Calculations on the (11-20) face of hexagonal strontium telluride (SrTe) (#194) (11.5 Å film) with DFT-PBEsol yield an electron affinity (EA) of 2.82 eV. Experimentally, SrTe (Fm-3m) has an electron affinity of 2.4 eV (temperature dependence of conductivity and thermionic emission).
Calculations on Ga_As in tetragonal CaNi2SiAs (#107) (1 in 5) with DFT-HSE06 yield a near-Fermi-level density of states (DOS, window half-width ≈ 0.4 eV) of 0.382 states/eV per atom.
Calculations on the (010) surface of CaMgPd (Pnma) (8.6 Å film) with DFT-PBEsol (remark: doubtful) yield a near-Fermi-level density of states (DOS, window half-width ≈ 0.2 eV) of 0.482 states/eV per atom.
Calculations on the orthorhombic intermetallic MgPd2(001) surface (#62) (4.1 Å film) with DFT-r2SCAN yield a ⟨dNN⟩ of 2.595 Å, a slab thickness between the outermost nuclei of 2.557 Å and a minimum nearest-neighbour distance of 2.522 Å.
With r2SCAN+rVV10, we obtain for Fe_Pd in rhombohedral intermetallic BaPdAg2In4 (#166) (1 in 4) (remark: doubtful) a net spin magnetization integrated over the cell of 2.515 μB.
Calculations on the tetragonal intermetallic Ti5Ru(110) surface (#123) (8.5 Å film) with DFT-r2SCAN yield a near-Fermi-level density of states (DOS, window half-width ≈ 0.2 eV) of 1.086 states/eV per atom.
With MS-B86bl, we obtain for the orthorhombic CaAg2GeF8(010) surface (#65) (7.6 Å film) an electron affinity (EA) of 3.82 eV.
Calculations on Bi_Si in tetragonal Ba2CuSi2O7 (#113) (1 in 8) with DFT-PBEsol yield a substitutional energy of 7.56 eV.